DFT results

compound, symmetry, system, functional, remark, result, lab value
CoS2, No. 205, -, r2SCANh, -, V/N 14.3 Å^3/atom, "volume = 14.16 Å³/atom (295 K, diffraction)"
karrooite (MgTi2O5), No. 63, structure from r2SCAN relaxation, PBEsol with its own U and V, -, computed bandgap 4.28 eV, band gap = 3.4 eV (pseudobrookite)
B2 TiNi, -, -, HSE06+D3, -, spin magnetic moment μ_S on the titanium atom 0.69 μ_B; spin magnetic moment μ_S on the nickel atom 1.17 μ_B, -
A15 V3Ga, No. 223, -, HSE06+D3, in its own antiferromagnetic order, magnetic moment 0.00 μB per atom, -
stibnite Sb2S3, No. 62, -, OFR2, -, V/N 24.6 Å^3/atom, "volume = 24.22 Å³/atom (128 K, diffraction)"
half-Heusler TiCoSb, F-43m, -, r2SCAN+D3, -, longitudinal acoustic velocity (v_L) 6.02 km s⁻¹; speed of sound (shear) 3.39 km s⁻¹; Debye characteristic temperature 441 K, "longitudinal speed of sound = 5.699 km/s, transverse speed of sound = 3.23 km/s (half-Heusler, ceramic), Debye temperature = 417 K (half-Heusler, from elastic constants, sound velocity measurement)"
hexagonal LaBr3, -, -, "PET-OMATPES (a learned potential that was trained on r2SCAN), at its own relaxed structure and not DFT's", -, V/N 31.7 Å^3/atom, volume = 30.98 Å³/atom (diffraction)
sphalerite ZnSe, -, -, HSE06, -, zone-centre transverse optical phonon frequency 202 1/cm, zone-centre TO phonon = 212 cm⁻¹ (sphalerite)
B1 SrO, -, -, "PET-OMat, Reuss's bound at 300 K, on a structure that the potential relaxed and DFT didn't", -, bulk modulus B 79 GPa, bulk modulus = 91.2 GPa
Na6Si3OS8, No. 14, -, r2SCAN+D3, -, V/N 21.1 Å^3/atom, -
antifluorite K2S, -, -, AM05, -, V/N 33.9 Å^3/atom, volume = 33.65 Å³/atom (diffraction)
Ti2GaN, P63/mmc, -, LDA, -, modulus of elasticity in shear (isotropic) 122 GPa; isotropic Young's modulus 300 GPa; Poisson's ratio (polycrystalline average) 0.227; elastic constant C11 339 GPa; elastic constant C12 96.0 GPa; elastic constant C13 116 GPa, -